Computed values

According to TM, InGa6P7 (space group R3) (remark: doubtful: it includes the strain energy of another functional's geometry) has a formation enthalpy of -0.33 eV per atom.
Experimentally, Nb2 O5 (B, C2/c) at ambient pressure has a refractive index of 2.64 (at 632.8 nm). At the G0W0+BSE level, Nb2 O5 (space group P-1) (pressure: 4 GPa) shows a binding energy E_b of the lowest-energy direct exciton of 0.530 eV, a lowest bright exciton energy of 4.216 eV and a n at 589 nm including e–h interaction of 2.360.
At the PET-OMat-S (machine-learned potential) level, ordered Mn8Sn0.5Ge0.5 (space group C2/m) (+1.2% uniaxial deformation along [010]) shows an E(ε) − E(0) of 0.998 meV atom⁻¹ and a σ (uniaxial, tension positive) of 2.191 GPa.
According to DFT-PBEsol, Ge1 Ni5 (space group Cmmm) has a D(E) averaged from about 0.2 eV below to about 0.2 eV above E_F of 1.222 states/eV per atom, an electron spin polarization in an energy window around E_F of -31.10 % and a largest on-site spin moment of 0.213 μB.
According to DFT (LDA), O4 Pd1 Pt1 Rb2 (space group Amm2) ((100) biaxial strain, ε = +2.4%) has a D(E) averaged from about 0.2 eV below to about 0.2 eV above E_F of 0.793 states/eV per atom, an E(ε) − E(0) of 4.901 meV atom⁻¹ and a mean in-plane normal stress in the tension-positive convention of 1.614 GPa.
According to DFT-r2SCAN, EuFCl (space group P4/nmm) (+1% uniaxial strain along [001]) has a conduction-band effective mass of 0.71 m0.
At the DFT-r2SCAN level, ordered Cd0.625Mg0.375S0.875Te0.125 (space group Cm) shows a conduction-band effective mass of 0.21 m0.
At the PET-OMAD-S (machine-learned potential) level, Sc4ZnC2Pb (space group P-6m2) shows a bulk modulus of 77 GPa.
According to DFT-PBEsol, Au6 Cs1 Fr1 Se4 (space group C2/m) ((010) biaxial strain, ε = +1.6%) has an orientationally averaged effective hole mass (harmonic average) of 0.421 m0, an E(ε) − E(0) of 0.870 meV atom⁻¹ and a mean in-plane normal stress in the tension-positive convention of 0.299 GPa.
In experiments on ZnV2O6 (C2/m), the smallest direct gap is 2.6 eV (powder, diffuse reflectance). According to DFT-HSE06, brannerite-type ZnV2O6 has a calculated E_g^dir of 3.683 eV.
According to DFT (LDA), Cl4 F1 K2 V1 (space group P4/mmm) has a D(E) averaged from about 0.2 eV below to about 0.2 eV above E_F of 0.540 states/eV per atom, an electron spin polarization in an energy window around E_F of 100 % and a largest on-site spin moment of 1.457 μB.
According to MACE-MPA-0 (machine-learned potential), B2 RhAl (space group Pm-3m) ((001) biaxial strain, ε = +1.5%) has a V/N of 13.8 Å³ per atom.
According to GAM, Au2 Pb1 Sn3 (space group P-4m2) has a V/N of 29.0 Å³ per atom.
At the DFT (LDA) level, Ge1 Hf1 Ir1 Li1 (space group F-43m) shows a Voigt–Reuss–Hill shear modulus of 79.66 GPa, a Young's modulus (Voigt–Reuss–Hill average) of 208.0 GPa, a C11 of 237.1 GPa, a C12 of 148.7 GPa and a C44 of 118.1 GPa.
At the DFT-HSE06 level, Ba2 O3 Zn1 (space group Immm) (-1% uniaxial deformation along [100]) shows a conduction-band effective mass of 0.61 m0.
At the optPBE-vdW level, Ac1 Co1 O6 Ru1 (space group P312) shows a magnetic moment per atom of 0.22 Bohr magnetons per atom.